C10H10Cl4I2N2O2U (C2/m): theory against experiment

Volume
- calculated, r2SCAN+rVV10: 14.93 Å³/atom
- measured: 15.22 Å³/atom (293 K, diffraction)